| Formula | Space group | System | Method | Remark | Result | experiment |
|---|---|---|---|---|---|---|
| BiGaInSb | R3m, no. 160 | - | PET-OMat-S (machine-learned potential) | - | mean atomic volume 35 Å³ per atom | - |
| MgPbSe2 | R3m, no. 160 | - | DFT-LDA | - | enthalpy of formation -0.7 eV per atom | - |
| pyrite-type O2Sn | Pa-3, no. 205 | - | DFT (PBE) | - | computed minimum vertical band gap 0.653 eV | O2Sn (P42/mnm): band gap 3.6 eV (bulk) |
| CrO2Pd | C2/m, no. 12 | - | DFT-LDA | - | magnetization M 0.0 μ_B/atom | - |
| GeO4Sn | Cmmm, no. 65 | ε_[100] = +1%, uniaxial | AM05 | without LO-TO splitting | top zone-centre optical mode 750 cm-1 | - |
| CoMoW2 | Fm-3m, no. 225 | - | EAM (force field) | - | mean atomic volume 15 Å³ per atom | - |
| wurtzite AsGa | P63mc, no. 186 | -2.4% (0001) biaxial strain | DFT (PBEsol) | - | computed band gap 0.2 eV | unstrained AsGa (phase not stated): band gap 1.43 eV (E0 gap) |
| CdMg3O8Zn4 | Pm, no. 6 | - | r2SCAN meta-GGA | - | directional harmonic mean hole mass ⟨1/mh*⟩⁻¹ 0.906 m_0 | - |
| zinc blende CTa | - | - | DFT (PBEsol) | - | mean atomic volume 14 Å³ per atom | CTa (Fm-3m): volume 11.04 Å³/atom (diffraction) |
| Ag4O4PbSr | C2, no. 5 | -3% (010) biaxial strain | HSE06 hybrid DFT | - | computed minimum vertical band gap 2.986 eV | - |
| InS | - | freestanding sheet, +1.6% in-plane biaxial strain | HSE06 hybrid DFT | - | computed band gap 2.6 eV | - |
| CuInGeS4 | I-4 | -1.2% biaxial strain in the (001) plane | DFT-LDA | - | electron effective mass 0.19 m_0 | - |